Crystal	Symmetry	System	Method	Remark	Calculated electronic band gap [eV]	experiment
ordered Ga0.4Al0.6N	R3m, rhombohedral	under biaxial strain of -3.6% in the (0001) plane, other dimensions fixed	DFT-LDA	-	2.88	Ga0.4Al0.6N (alloy, wurtzite, P63mc): band gap = 4.72 eV (film, 295 K, optical transmission)
MgPd5Se	P4/mmm, tetragonal	with the lattice vectors of MgPd5Te	r2SCAN meta-GGA	-	0.00	-
Ta2CoAl3	R-3m, rhombohedral	ε_[11-20] = +0.5%, uniaxial	HSE06 hybrid DFT	-	0.00	-
MgTa2C	R-3m, rhombohedral	-	DFT (PBEsol)	-	0.00	-
SrCrF6	R-3m, rhombohedral	-	r2SCAN meta-GGA	doubtful: the run may have ended in a false, metastable or unconverged electronic or spin state	0.00	-
ZrRuCu2	P4/mmm, tetragonal	-	HSE06 hybrid DFT	-	0.00	-
Cs2K2NaLi3Te4	Fmm2, orthorhombic	-	DFT (PBEsol)	-	2.12	-
Hg2MnZnS2Se2	Cm, monoclinic	-	HSE06 hybrid DFT	not the ground state	0.98	-